Simulation summary

Formula, Symmetry, measured, Method, Volume per atom [A^3/atom]
CsCl-type CdLa, Pm-3m, volume 29.89 Å³/atom (diffraction), PET-MAD-S 1.6 (machine-learned potential), 30
tetragonal Mg₄NiSTe₄, I4̄, -, r2SCAN, 30